Computed values

crystal, space group, system, theory, result, measured
LiB2O3F, R3, -, r²SCAN, energy of formation -2.7 eV/atom, -
LiHf2Re, "Fm-3m, cubic", -, r²SCAN, plasma energy in r2SCAN 4.77 eV; resistivity at 300 K of a square wire 8 nm wide in r2SCAN 29.7 μΩ cm; phonon-limited resistivity at 77 K by Ziman's formula in r2SCAN 3.90 μΩ cm; rise of the phonon-limited resistivity with temperature at 300 K 0.359 % per K; Drude lifetime of the electrons at 300 K in r2SCAN 10.1 fs; ratio of the highest to the lowest resistivity by direction in r2SCAN 1, -
RbNaGe2I6, "P1, triclinic", -, "at 0 K, r²SCAN", largest clamped Pockels coefficient r 37.05 pm/V; clamped n³r over the permittivity along the field in the best direction 34.00 pm/V; largest clamped n³r 396.5 pm/V, -
ZnAsP, "Pna21, orthorhombic", "carriers: holes, per-atom: 0.05", r²SCAN, superconducting temperature with 0.05 holes per atom in r2SCAN 2.8 K; superconducting temperature by anisotropic theory with 0.05 holes per atom in r2SCAN 2.9 K; electron-phonon coupling λ with 0.05 holes per atom in r2SCAN 0.54; logarithmic mean energy of the phonons that couple with 0.05 holes per atom in r2SCAN 17.4 meV, -
LaScCo4B4, "P4/mmm, tetragonal", -, r²SCAN, computed band gap 0.0 eV, -
Zr3Al2C4, R-3m, -, r²SCAN+rVV10, energy of formation -0.7 eV/atom, -
KGaF3, "P-31m, trigonal", -, HSE, computed band gap 6.4 eV, -
AuAsTe, "Pca21, orthorhombic", -, r²SCAN, net moment 0.0 μB/atom, -
ThNI (thorium nitride iodide), "P4/nmm, tetragonal", -, r²SCAN+rVV10, density 7.92 g/cm³; energy above competing phases -370 meV/atom; cohesive energy 6.26 eV/atom, -
LiAlCl4 (lithium tetrachloroaluminate), "I-4, tetragonal", -, r²SCAN+rVV10, volume 25 Å³/atom, LiAlCl4 (P21/c): volume 24.63 Å³/atom (diffraction)
Mg3AgAl3Si2, P-62m, -, r²SCAN, energy of formation -0.1 eV/atom, -
SmAuSb2, "P4/nmm, tetragonal", -, r²SCAN+rVV10, volume 25 Å³/atom, -